Simulation summary

Compound & Space group & Theory & Result & observed \\
\hline
cubic SnBaO₃ & Pm3̄m & LDA & ε_s 21 & static permittivity 18 (298 K, at 2.5 MHz) \\
HgBaS₂ & Pmc2₁ & vdW-DF2 & formation energy -1.2 eV per atom & - \\
B2 AgMg & - & revPBE+D3 & polycrystalline shear modulus G 37.1 GPa; tensile modulus (isotropic) 96.2 GPa; Poisson's ratio of a randomly oriented polycrystal 0.295; elastic constant C11 99.5 GPa; elastic constant C12 67.7 GPa; elastic constant C13 67.7 GPa & C11 84 GPa (B2, single crystal, 298 K), C12 56.35 GPa (single crystal, 300 K, ultrasonic pulse-echo) \\
ThSi₂ & P6/mmm & r²SCAN-L & formation energy -0.6 eV per atom & formation enthalpy -174.1 kJ/mol (hexagonal, 298 K) \\